r2SCAN+D3(BJ) run on PtHfTe4 (space group P2/m) finished: mean distance d_avg of the 6 nearest atoms from the Hf site = 2.870 Å
rVV10 run on In2Sr3O4Te2 (space group R-3m), P = 1.5 GPa finished: mean density of states in a window of roughly ±0.4 eV centred on EF = 0.277 states/eV per atom
MACE-MPA-0 (machine-learned potential) run on GaRh3 (space group Fm-3m) (remark: doubtful: the cell is unstable against strain in DFT) finished: elastic stiffness constant C11 = 169.3 GPa, elastic stiffness constant C12 = 251.6 GPa, elastic stiffness constant C44 = 64.81 GPa
SevenNet-0 (machine-learned potential) run on AuFe4Ti5 (space group P4/mmm) finished: average volume per atom = 13.9 Å3/atom
rev-vdW-DF2 run on PdLa (space group P63/mmc) finished: formation energy = -0.73 eV atom⁻¹; vs experimental value: PdLa (Cmcm): formation enthalpy = -150 kJ/mol (298 K, high temperature calorimetry)
r2SCAN meta-GGA run on NiCu2Ir (space group I4/mmm) finished: mean density of states in a window of roughly ±0.2 eV centred on EF = 1.304 states/eV per atom, average Fermi velocity = 2.183 10⁵ m/s, near-EF spin polarization = -59.90 %, highest spin moment of any atom = 0.590 μ_B
HSE06 hybrid DFT run on Y2TeO6 (space group I-42m) (remark: doubtful: two programs disagree under PBEsol) finished: mh* (harmonic average over directions) = 1.608 m0
PBEsol+D3(BJ) run on HgCa2O3 (space group P-3m1) (remark: without LO-TO splitting) finished: highest-frequency Γ mode without LO–TO splitting = 487 1/cm
DFT (PBEsol) run on NpB2 (space group P6/mmm) finished: total magnetic moment per atom = 0.00 Bohr magnetons per atom; vs experimental value: saturation moment per atom = 0.1 μB (AlB2 type, approximate, magnetization)
HSE06 hybrid DFT run on Rh2MoTaTi2 (space group P4mm) (remark: without LO-TO splitting) finished: highest-frequency Γ mode without LO–TO splitting = 275 1/cm
r2SCAN meta-GGA run on FeV3 (space group Pm-3n) finished: mean density of states in a window of roughly ±0.2 eV centred on EF = 0.760 states/eV per atom, Voigt–Reuss–Hill shear modulus = 95.73 GPa, E_Hill = 252.4 GPa, elastic stiffness constant C11 = 418.0 GPa, elastic stiffness constant C12 = 138.2 GPa, elastic stiffness constant C44 = 73.95 GPa
r2SCAN meta-GGA run on Ni2Ir4Ti2B (space group I4/mmm) finished: formation energy = -0.66 eV atom⁻¹
MEAM (force field) run on CoCr8 (space group I4/mmm), +2.4% [100] uniaxial strain finished: average volume per atom = 11.9 Å3/atom
PBEsol+DMFT run on Au3Mo4O12 (space group Im-3), -1% isotropic strain within the (001) plane finished: largest lasting magnetic moment of any d shell in the paramagnetic regime = 0.175 μ_B, highest instantaneous on-site magnetic moment of the d electrons = 1.649 μ_B, QP mass enhancement = 1.183
r2SCAN meta-GGA run on YHfPt6 (space group Cmmm), P4/mmm order finished: mean density of states in a window of roughly ±0.4 eV centred on EF = 0.461 states/eV per atom
LDA (VWN) run on FeIr3 (space group P63/mmc) (remark: not the ground state) finished: computed energy gap = 0.00 eV
LAK run on ZrScC4 (space group P6/mmm) (remark: doubtful: it includes the strain energy of another functional's geometry) finished: formation energy = 0.73 eV atom⁻¹
DFT (PBEsol) run on Pd2Ir3 (space group I4/mmm) finished: mean density of states in a window of roughly ±0.2 eV centred on EF = 1.363 states/eV per atom
r2SCAN meta-GGA run on Ag2SiS3 (space group P21/c) finished: mh* (harmonic average over directions) = 1.681 m0
MACE-MPA-0 (machine-learned potential) run on CrZr4N5 (space group R-3m) finished: formation energy = -1.45 eV atom⁻¹
r2SCAN meta-GGA run on Ni2In-type SrF2 (space group P63/mmc), at 12 GPa finished: average volume per atom = 12.4 Å3/atom; vs experimental value: SrF2 (Fm-3m) at ambient pressure: volume = 15.54 Å³/atom (diffraction)
r2SCAN+D3(BJ) run on HfVSe4 (space group P21/m), no spin (remark: doubtful: it includes the strain energy of another functional's geometry) finished: energy difference E − EFM (reference initialized as FM) = 276.2 meV per V atom
DFT (PBEsol) run on MnFeCo3PtNi2 (space group P2/m), +3.6% biaxial strain in the (001) plane finished: first-shell Fe bond distance (max.) = 2.623 Å, out-of-plane strain normal to (001) = -2.094 %
MACE-MPA-0 (machine-learned potential) run on Rb2Ag2HfO4 (space group C222) finished: average volume per atom = 22.6 Å3/atom
DFT (PBEsol) run on Na3ClBr2 (space group P-3m1) (remark: without LO-TO splitting) finished: highest-frequency Γ mode without LO–TO splitting = 213 1/cm
rev-vdW-DF2 run on AuAgBr4 (space group C2/m) (remark: without LO-TO splitting) finished: highest-frequency Γ mode without LO–TO splitting = 224 1/cm
MACE-MPA-0 (machine-learned potential) run on Au4Cu3Hg (space group I4/mmm) finished: Voigt–Reuss–Hill shear modulus = 22.82 GPa, E_Hill = 64.23 GPa, elastic stiffness constant C11 = 141.2 GPa, elastic stiffness constant C12 = 99.99 GPa, elastic stiffness constant C13 = 107.8 GPa, elastic stiffness constant C33 = 129.5 GPa
DFT (PBEsol) run on TlPd2La2 (space group P4/mbm), P = 1.5 GPa finished: computed energy gap = 0.00 eV
OFR2 run on NiAg2Cu4 (space group R3m) finished: mean density of states in a window of roughly ±0.2 eV centred on EF = 0.449 states/eV per atom, near-EF spin polarization = -11.06 %, highest spin moment of any atom = 0.177 μ_B
MACE-MPA-0+D3(BJ) (machine-learned potential) run on cubic K2TeBr6 (space group Fm-3m), -1% uniaxial strain along [001] finished: average volume per atom = 34.1 Å3/atom; vs experimental value: unstrained K2TeBr6 (Fm-3m): volume = 34.47 Å³/atom (diffraction)
r2SCAN+rVV10 run on CuAgNiCo (space group Pmm2) finished: formation energy = 0.27 eV atom⁻¹
MS-PBEl run on Sn2Ba7Li2P12O40 (space group P-1) (remark: doubtful: it includes the strain energy of another functional's geometry) finished: formation energy = -2.52 eV atom⁻¹